Computed values

crystal & space group & system & experiment & theory & result \\
\hline
lanthanum indium germanide (La$_3$In$_4$Ge) & I4/mcm, No. 140 & - & - & PBE+D3(BJ) & calculated energy band gap 0.00 eV \\
cadmium nickel zinc oxide (CdNi$_3$Zn$_4$O$_8$) & P3m1, No. 156 & - & - & PBE+U & a 6.726 angstrom; c lattice constant 5.215 angstrom \\
magnesium cadmium arsenide (Mg$_3$Cd$_3$As$_4$) & P$\bar{4}$2m, No. 111 & in the unit cell of Mg$_3$Cd$_3$P$_4$ & - & PBE0 & calculated energy band gap 1.62 eV \\
magnesium thallium germanide (MgTlGe) & P6$_3$mc, No. 186 & - & - & PBEsol & cell volume per atom 24.5 Å^3/atom \\
WMoSi4 & P2 & -1.5% biaxial strain in the (001) plane & - & PET-OMat-S (machine-learned potential) & cell volume per atom 13.3 Å^3/atom \\
zirconium hafnium oxide (ZrHf$_3$O$_8$) & Cm, No. 8 & - & - & PBEsol & electron band mass 0.62 mₑ \\
Zn$_2$PCl & P$\bar{4}$m2, No. 115 & - & - & SevenNet-0 (machine-learned potential) & lowest optical phonon frequency at Γ (imaginary shown as negative) -113.2 cm^-1 \\
Ta & Fm$\bar{3}$m, No. 225 & - & Ta (P-421m): volume 18.44 Å³/atom (295 K, diffraction) & PBE & cell volume per atom 18.8 Å^3/atom \\
SnSiO$_4$ & Cmmm, No. 65 & - & - & PBEsol & Debye temperature from elastic constants 721.6 K \\
ScInGe2Al2O8 & Pm & at 3 GPa & - & PET-OMat-S (machine-learned potential) & cell volume per atom 11.8 Å^3/atom \\
Mg-Li-Sn compound MgLiSn & F$\bar{4}$3m, No. 216 & uniaxial strain ∥ [111]: +3% & - & SCAN & density of states N(E) averaged over approximately E$_F$ ± 0.2 eV 0.415 states/eV per atom; mean carrier speed at the Fermi energy 8.647 10⁵ m/s; strain energy E$_s$ 2.601 meV per atom; uniaxial stress (tension positive) 1.214 GPa \\
Fe5Co4Pd & P4/mmm & - & - & CHGNet 0.3.0 (machine-learned potential) & cell volume per atom 11.8 Å^3/atom \\
SnZr2NbO8 & P-4m2 & - & - & MACE-MPA-0 (machine-learned potential) & ΔH$_f$ -2.79 eV atom⁻¹ \\
MgCd2SSe2 & Imm2 & -3.6% biaxial strain in the (001) plane & - & PBE & strain energy E$_s$ 11.14 meV per atom; average in-plane stress (σ$_{xx}$ + σ$_{yy}$)/2 (tensile > 0) -1.810 GPa \\
Sr3TiMoO7 & I4mm & +1% biaxial strain in the (100) plane & - & PBE & c lattice constant 20.98 angstrom; D$_{calc}$ 5.271 g cm⁻³; average nearest-neighbor distance ⟨d$_{NN}$⟩ 2.138 angstrom; shortest center-to-vertex distance in the O coordination polyhedron 1.958 angstrom; longest center-to-vertex distance in the O coordination polyhedron 2.103 angstrom; (100) out-of-plane strain -0.562 % \\
zinc-blende GaAs & - & - & hole mass 0.45 m_e (zincblende) & PBE & hole conductivity effective mass (directional harmonic mean) 0.075 mₑ \\
CuPt-ordered AlInP$_2$ & R3m, No. 160 & - & - & PBEsol & lowest optical phonon frequency at Γ (imaginary shown as negative) 75.21 cm^-1 \\
TiMo2Se6 & - & sheet & - & PBE & WF 5.12 eV \\
zirconium carbide (Zr$_4$C$_3$) & R$\bar{3}$m, No. 166 & in the unit cell of Nb$_4$C$_3$ & - & PBE+D3(BJ) & average nearest-neighbor distance ⟨d$_{NN}$⟩ 2.179 angstrom; average first-shell bond length around the Zr site 2.211 angstrom \\
Al$_2$PBi & P3m1, No. 156 & - & - & PBEsol & lowest optical phonon frequency at Γ (imaginary shown as negative) 24.95 cm^-1 \\
HfZrNi2Si4 & Pm & - & - & PBEsol & shortest center-to-vertex distance in the Si coordination polyhedron 2.343 angstrom; longest center-to-vertex distance in the Si coordination polyhedron 2.917 angstrom \\
ferroelectric NbLiO$_3$ & - & space group Cc before optimization & - & PBE & E − E(R$\bar{3}$c) -29.83 meV per atom \\
Pt6GeAl & P4/mmm & at 1.5 GPa & - & PBEsol & a 3.879 angstrom; c lattice constant 7.792 angstrom; D$_{calc}$ 17.99 g cm⁻³; average nearest-neighbor distance ⟨d$_{NN}$⟩ 2.730 angstrom; average distance from the Ge site to its 12 nearest neighbors 2.763 angstrom \\
Ti-W compound TiW & Pm$\bar{3}$m, No. 221 & - & - & r2SCAN & cell volume per atom 15.9 Å^3/atom \\